Calculations on tetragonal Mg$_{2}$NbPd$_{3}$ (space group P4/mmm, #123) with PBEsol yield an average volume per atom of 15.5 A^3/atom.

With MACE-MPA-0 (machine-learned potential), we obtain for hexagonal YHf$_{2}$Al$_{6}$ (space group P6/mmm, #191) an average volume per atom of 18.3 A^3/atom.

Calculations on rhombohedral NaLi$_{2}$BiBr$_{6}$ (space group R3, #146) with WC yield an average volume per atom of 27.9 A^3/atom.

With PET-OMAD-S (machine-learned potential), we obtain for InAl5As3P3 (space group P3m1) an average volume per atom of 22.4 A^3/atom.

With r²SCAN+rVV10, we obtain for tetragonal MoRu$_{2}$Ni (space group P4/mmm, #123) an average volume per atom of 13.1 A^3/atom.

With LDA, we obtain for monoclinic CsAgO$_{2}$ (space group C2/c, #15) an average volume per atom of 22.5 A^3/atom.

Calculations on BeCu2BrCl3 (space group Cm) with GFN1-xTB (tight binding) yield an average volume per atom of 22.3 A^3/atom.

With SCAN+rVV10, we obtain for Rh2ZnIn (space group P4/mmm) an average volume per atom of 14.6 A^3/atom.

With r²SCAN+SOC, we obtain for SrMgZn (space group P4/nmm) an average volume per atom of 28.1 A^3/atom.

With r²SCAN+SOC, we obtain for orthorhombic TaWAl (space group Fmm2, #42) an average volume per atom of 16.4 A^3/atom.

Calculations on cubic TiTe$_{2}$ (space group Fd$\bar{3}$m, #227) with PBEsol yield an average volume per atom of 26.2 A^3/atom. In the lab, TiTe2 (P-3m1) shows a volume of 26.76 Å³/atom (diffraction).

With r²SCAN, we obtain for tetragonal ordered Sn$_{0.75}$Ge$_{0.25}$O$_{2}$ (space group P$\bar{4}$m2, #115) (+1% equibiaxial strain in (110)) an average volume per atom of 12.9 A^3/atom.

Calculations on orthorhombic TiGaSi (space group Cmcm, #63) with LDA yield an average volume per atom of 14.3 A^3/atom.

With HSE03, we obtain for rhombohedral Zn$_{2}$InN (space group R$\bar{3}$m, #166) an average volume per atom of 15.5 A^3/atom.

Calculations on tetragonal Ta$_{3}$Nb$_{4}$ (space group I4/mmm, #139) (-1.5% equibiaxial strain in (110)) with r²SCAN yield an average volume per atom of 17.8 A^3/atom.

Calculations on cubic Ba$_{2}$AuP (space group Fm$\bar{3}$m, #225) (+0.75% equibiaxial strain in (111)) with PBEsol yield an average volume per atom of 29.2 A^3/atom.